DFT results

- orthorhombic ordered Si0.5Sn0.5 (space group Pmma, no. 51), -3.6% biaxial (100) strain at constant perpendicular cell length: DFT (PBEsol) (remark: without LO-TO splitting) highest optical phonon frequency at Γ 445 1/cm
- AlN (space group Fm-3m), +1.6% biaxial strain in the (111) plane, other dimensions held: PBE+D4 (remark: without LO-TO splitting) highest optical phonon frequency at Γ 443 1/cm [experiment: AlN (F-43m): highest zone-centre phonon 646 cm⁻¹ (film, infrared spectroscopic ellipsometry)]
- tetragonal Cr2Tl (space group I4/mmm, no. 139), under uniaxial strain of +0.5% in the [001] direction: SevenNet-0 (machine-learned potential) (remark: without LO-TO splitting) highest optical phonon frequency at Γ 197 1/cm
- trigonal TiMoCN (space group P3m1, no. 156): MACE-MPA-0 (machine-learned potential) (remark: without LO-TO splitting) highest optical phonon frequency at Γ 529 1/cm
- orthorhombic SrTiO3 (space group Imma, no. 74), (001)-plane biaxial strain: -1.6%: DFT (PBE) (remark: without LO-TO splitting) highest optical phonon frequency at Γ 811 1/cm [experiment: unstrained SrTiO3 (cubic perovskite, Pm-3m): highest zone-centre phonon 546 cm⁻¹ (earlier experimental reports)]
- orthorhombic Mn3B (space group Cmcm, no. 63): MACE-MPA-0 (machine-learned potential) (remark: without LO-TO splitting) highest optical phonon frequency at Γ 520 1/cm
- orthorhombic HfSnO4 (space group Pmma, no. 51): DFT (PBEsol) (remark: without LO-TO splitting) highest optical phonon frequency at Γ 946 1/cm
- tetragonal LuBiAl2O6 (space group P4/mmm, no. 123): DFT (PBE) (remark: without LO-TO splitting) highest optical phonon frequency at Γ 777 1/cm
- tetragonal ZnZrO2Se (space group P4/mmm, no. 123): MACE-MPA-0 (machine-learned potential) (remark: without LO-TO splitting) highest optical phonon frequency at Γ 550 1/cm
- MgCdZnTe3 (space group P3m1), +1% biaxial strain in the (0001) plane: r2SCAN meta-GGA (remark: without LO-TO splitting) highest optical phonon frequency at Γ 265 1/cm
- tetragonal Ba2FeTaO6 (space group P4/mmm, no. 123): PET-OMat-S (machine-learned potential) (remark: without LO-TO splitting) highest optical phonon frequency at Γ 690 1/cm
- GaInN2 (space group P-4m2), at 1.5 GPa: r2SCAN meta-GGA (remark: without LO-TO splitting) highest optical phonon frequency at Γ 636 1/cm
- trigonal HfZrGeO6 (space group P3m1, no. 156): MACE-MPA-0 (machine-learned potential) (remark: without LO-TO splitting) highest optical phonon frequency at Γ 584 1/cm
- monoclinic Hf2ZrS6 (space group C2/m, no. 12), (001)-plane biaxial strain: -1.5%: PBE+D3(BJ) (remark: without LO-TO splitting) highest optical phonon frequency at Γ 334 1/cm
- tetragonal PbGeSi14 (space group P-4m2, no. 115): GFN1-xTB (tight binding) (remark: without LO-TO splitting) highest optical phonon frequency at Γ 437 1/cm
- Bi2Te3 (space group R-3m), +1.6% biaxial strain in the (0001) plane, other dimensions held: DFT-LDA (remark: without LO-TO splitting) highest optical phonon frequency at Γ 136 1/cm [experiment: unstrained Bi2Te3 (tetradymite, R-3m): highest zone-centre phonon 134 cm⁻¹ (Raman spectroscopy)]
- alpha-GaN, (11-20)-plane biaxial strain: -3%: GFN1-xTB (tight binding) (remark: without LO-TO splitting) highest optical phonon frequency at Γ 500 1/cm [experiment: unstrained GaN (P63mc): highest zone-centre phonon 692 cm⁻¹ (300 K, inelastic x-ray scattering)]
- trigonal ordered In0.5Al0.5Sb (space group P3m1, no. 156): DFT (PBEsol) (remark: without LO-TO splitting) highest optical phonon frequency at Γ 305 1/cm
- hexagonal AcCl3 (space group P63/m, no. 176), lattice parameters set to AcBr3 values: r2SCAN meta-GGA (remark: without LO-TO splitting) highest optical phonon frequency at Γ 211 1/cm
- C11b WSi2: SevenNet-l3i5 (machine-learned potential) (remark: without LO-TO splitting) highest optical phonon frequency at Γ 487 1/cm [experiment: WSi2 (I4/mmm): highest zone-centre phonon 450 cm⁻¹ (film, Raman scattering)]
- hexagonal NbMoCo6 (space group P-6m2, no. 187): PET-OMat-S (machine-learned potential) (remark: without LO-TO splitting) highest optical phonon frequency at Γ 283 1/cm
- rutile TiO2 (space group P42/mnm), -0.75% biaxial strain in the (001) plane: GFN1-xTB (tight binding) (remark: without LO-TO splitting) highest optical phonon frequency at Γ 684 1/cm [experiment: unstrained TiO2 (rutile, P42/mnm): highest zone-centre phonon 826 cm⁻¹ (B2g, highest Raman-active mode)]
- In3Sn (space group Cmmm), +0.75% biaxial strain in the (010) plane: DFT-LDA (remark: without LO-TO splitting) highest optical phonon frequency at Γ 117 1/cm
- wurtzite CuI (space group P63mc, no. 186): DFT (PBE) (remark: without LO-TO splitting) highest optical phonon frequency at Γ 136 1/cm [experiment: CuI (F-43m): highest zone-centre phonon 133 cm⁻¹ (single crystal, 80 K, Raman)]
- trigonal Mg3S2Se (space group P3m1, no. 156): MACE-MPA-0+D3(BJ) (machine-learned potential) (remark: without LO-TO splitting) highest optical phonon frequency at Γ 371 1/cm
- Ca3SeTe2 (space group P-6m2): DFT (PBE) (remark: without LO-TO splitting) highest optical phonon frequency at Γ 247 1/cm
- NiAs-type TiAs (space group P63/mmc, no. 194), (0001)-plane biaxial strain: +1.6%: r2SCAN meta-GGA (remark: without LO-TO splitting) highest optical phonon frequency at Γ 263 1/cm
- rhombohedral RbBiO2 (space group R-3m, no. 166): MACE-MPA-0 (machine-learned potential) (remark: without LO-TO splitting) highest optical phonon frequency at Γ 358 1/cm
- AgGaO2 (space group I-42d): MACE-MPA-0 (machine-learned potential) (remark: without LO-TO splitting) highest optical phonon frequency at Γ 670 1/cm [experiment: AgGaO2 (3-layer polytype, R-3m): highest zone-centre phonon 674 cm⁻¹ (powder, Raman)]
- MgBeS4 (space group P21/c): PET-OMAD-S (machine-learned potential) (remark: without LO-TO splitting) highest optical phonon frequency at Γ 476 1/cm
- rhombohedral ordered InP0.2As0.8 (space group R3m, no. 160): PET-OMAD-S (machine-learned potential) (remark: without LO-TO splitting) highest optical phonon frequency at Γ 310 1/cm
- B2 ZrRu, (001)-plane biaxial strain: +2.4%: r2SCAN meta-GGA (remark: without LO-TO splitting) highest optical phonon frequency at Γ 174 1/cm